DFT results

According to r²SCAN+D3(BJ), NbMo2TaS8 (P-6m2) has a lattice parameter along the a axis of 3.249 Å, a c lattice constant of 24.46 Å, a mass density of 5.362 g/cm^3, a mean nearest-neighbour distance of 2.434 Å, a shortest S nearest-neighbour distance of 2.418 Å and a d_max from S to its first coordination shell of 2.451 Å.
According to PBE+U, Rb2V5O13 (I4mm) has a lattice parameter along the a axis of 7.977 Å and a c lattice constant of 11.52 Å.
According to DFT-PBEsol, Ti3Ir3GeSi2 (P-6) (biaxially strained by +2% in the (0001) plane) has a lattice parameter along the a axis of 6.456 Å, a c lattice constant of 3.691 Å, a mass density of 10.58 g/cm^3, a mean nearest-neighbour distance of 2.515 Å, a shortest Si nearest-neighbour distance of 2.437 Å and a d_max from Si to its first coordination shell of 2.694 Å.
According to PBE+D3(BJ), ordered In0.25Ga0.75Te (P3m1) (biaxially strained by +1.6% in the (0001) plane) has a lattice parameter along the a axis of 4.199 Å, a c lattice constant of 16.55 Å, a mass density of 5.483 g/cm^3, a mean nearest-neighbour distance of 2.638 Å, a shortest In nearest-neighbour distance of 2.612 Å and a d_max from In to its first coordination shell of 2.825 Å.
According to DFT-PBE, magnesium orthosilicate (I4/mmm) (5 GPa) has a lattice parameter along the a axis of 3.467 Å, a c lattice constant of 10.66 Å, a mass density of 3.645 g/cm^3, a mean nearest-neighbour distance of 1.809 Å, a shortest Mg nearest-neighbour distance of 1.945 Å and a d_max from Mg to its first coordination shell of 1.945 Å. When Mg2SiO4 (forsterite, Pnma) at ambient pressure is measured, the density is 3.2 g/cm³.
At the PBE+D3(BJ) level, InB2As3 (P-6m2) (1 GPa) shows a lattice parameter along the a axis of 3.400 Å, a c lattice constant of 21.47 Å, a mass density of 5.581 g/cm^3, a mean nearest-neighbour distance of 2.166 Å, a shortest As nearest-neighbour distance of 1.963 Å and a d_max from As to its first coordination shell of 2.716 Å.
At the DFT (r2SCAN) level, SnSi11 (C222) (biaxially strained by +0.8% in the (001) plane) shows a lattice parameter along the a axis of 2.739 Å, a b-axis lattice constant of 6.912 Å, a c lattice constant of 20.89 Å, a mass density of 3.591 g/cm^3, a mean nearest-neighbour distance of 2.502 Å and a shortest Sn nearest-neighbour distance of 2.739 Å.
According to PBE+D3(BJ), CdSnO2 (P4mm) (0.5 GPa) has a lattice parameter along the a axis of 3.925 Å, a c lattice constant of 4.300 Å, a mass density of 6.595 g/cm^3, a mean nearest-neighbour distance of 2.203 Å, a shortest O nearest-neighbour distance of 2.194 Å and a d_max from O to its first coordination shell of 2.231 Å.
At the DFT (r2SCAN) level, ordered Ga0.375Al0.625As (P3m1) (biaxially strained by -1.2% in the (11-20) plane) shows a lattice parameter along the a axis of 3.973 Å, a c lattice constant of 26.03 Å, a mass density of 4.361 g/cm^3, a mean nearest-neighbour distance of 2.436 Å, a shortest As nearest-neighbour distance of 2.434 Å and a d_max from As to its first coordination shell of 2.450 Å.
At the DFT-PBEsol level, Ta5NbN6 (R3) (6 GPa) shows a lattice parameter along the a axis of 5.364 Å, a c lattice constant of 18.10 Å, a mass density of 11.95 g/cm^3, a mean nearest-neighbour distance of 1.958 Å, a shortest N nearest-neighbour distance of 1.956 Å and a d_max from N to its first coordination shell of 2.100 Å.
At the DFT-PBEsol level, B-type Sc2O3 (C2/m) (+1.5% uniaxial strain along [001]) shows a lattice parameter along the a axis of 13.10 Å, a b-axis lattice constant of 3.181 Å, a c lattice constant of 8.095 Å, a mass density of 4.146 g/cm^3, a mean nearest-neighbour distance of 2.067 Å and a shortest O nearest-neighbour distance of 2.028 Å. In experiments on unstrained Sc2O3 (monoclinic, C2/m), the density is 4.163 g/cm³.
According to DFT-PBEsol, BiSb (R3m) (+3% biaxial strain in the (11-20) plane) has a lattice parameter along the a axis of 4.514 Å, a c lattice constant of 11.71 Å, a mass density of 8.169 g/cm^3, a mean nearest-neighbour distance of 3.011 Å, a shortest Sb nearest-neighbour distance of 3.011 Å and a d_max from Sb to its first coordination shell of 3.563 Å. In experiments on unstrained BiSb (R-3m), the density is 8.392 g/cm³ (284.15 K, specific gravity of Bi-Sb alloy).
According to DFT-PBE, Ca4PdO6 (R-3c) has a lattice parameter along the a axis of 9.385 Å, a c lattice constant of 11.29 Å, a mass density of 4.198 g/cm^3 and a mean nearest-neighbour distance of 2.178 Å.
According to PBE+D3(BJ), WMoS2Se2 (P-6m2) (biaxially strained by +1% in the (0001) plane) has a lattice parameter along the a axis of 3.247 Å, a c lattice constant of 12.37 Å, a mass density of 7.381 g/cm^3, a mean nearest-neighbour distance of 2.476 Å, a shortest Mo nearest-neighbour distance of 2.422 Å and a d_max from Mo to its first coordination shell of 2.422 Å.
At the rev-vdW-DF2 level, GeSc4Te7 (P-3m1) (+0.8% biaxial strain in the (0001) plane) shows a lattice parameter along the a axis of 4.161 Å, a c lattice constant of 23.61 Å, a mass density of 5.375 g/cm^3, a mean nearest-neighbour distance of 2.894 Å, a shortest Te nearest-neighbour distance of 2.842 Å and a d_max from Te to its first coordination shell of 3.060 Å.
According to DFT-PBE, ScCuS2 (P3m1) (6 GPa) has a lattice parameter along the a axis of 3.679 Å, a c lattice constant of 5.902 Å, a mass density of 4.143 g/cm^3, a mean nearest-neighbour distance of 2.310 Å, a shortest Cu nearest-neighbour distance of 2.228 Å and a d_max from Cu to its first coordination shell of 2.270 Å. As measured, ScCuS2 (P3m1) at ambient pressure has a = 3.733, c = 6.098 Å (diffraction).
At the r²SCAN+D3(BJ) level, Hf2TiS3Se3 (Cm) shows a lattice parameter along the a axis of 18.81 Å, a b-axis lattice constant of 3.620 Å, a c lattice constant of 5.992 Å, a mass density of 6.007 g/cm^3, a mean nearest-neighbour distance of 2.523 Å and a β (conventional cell) of 90.39 deg.
At the DFT-PBEsol level, Ti2TaNbCo8 (R3m) shows a lattice parameter along the a axis of 4.674 Å, a c lattice constant of 22.89 Å, a mass density of 9.672 g/cm^3, a mean nearest-neighbour distance of 2.440 Å, a shortest Co nearest-neighbour distance of 2.316 Å and a d_max from Co to its first coordination shell of 2.816 Å.
According to DFT-PBE, ordered Ge0.5Si0.5O2 (P21) has a lattice parameter along the a axis of 5.079 Å, a b-axis lattice constant of 5.116 Å, a c lattice constant of 7.144 Å, a mass density of 2.947 g/cm^3, a mean nearest-neighbour distance of 1.673 Å and a β (conventional cell) of 90.28 deg.
At the DFT-PBEsol level, Ti5Co11 (P4mm) shows a lattice parameter along the a axis of 3.625 Å, a c lattice constant of 14.01 Å, a mass density of 8.008 g/cm^3, a mean nearest-neighbour distance of 2.451 Å, a shortest Ti nearest-neighbour distance of 2.392 Å and a d_max from Ti to its first coordination shell of 2.801 Å.
At the DFT-PBE level, In3B3P5As (P3m1) shows a lattice parameter along the a axis of 3.695 Å, a c lattice constant of 19.14 Å, a mass density of 4.451 g/cm^3 and a mean nearest-neighbour distance of 2.194 Å.
According to DFT (LDA), CoPd2NiGe4 (Pm) (-0.75% strain applied along the [001] axis) has a lattice parameter along the a axis of 5.507 Å, a b-axis lattice constant of 3.413 Å, a c lattice constant of 5.953 Å, a mass density of 9.217 g/cm^3, a mean nearest-neighbour distance of 2.369 Å and a shortest Ni nearest-neighbour distance of 2.391 Å.
According to DFT-PBEsol, dicopper oxide (Pn-3m) has a lattice parameter along the a axis of 4.232 Å, a mass density of 6.270 g/cm^3 and a mean nearest-neighbour distance of 1.832 Å. Experiment gives it a = 4.27 Å (cubic, 300 K) and a density of 6 g/cm³ (cubic, 298 K).
According to DFT (r2SCAN), beta-silver tetraiodomercurate(II) has a lattice parameter along the a axis of 6.427 Å, a c lattice constant of 12.91 Å, a mass density of 5.753 g/cm^3 and a mean nearest-neighbour distance of 2.844 Å. In the lab, it shows a = 6.317, c = 12.633 Å (diffraction) and a density of 6.02 g/cm³.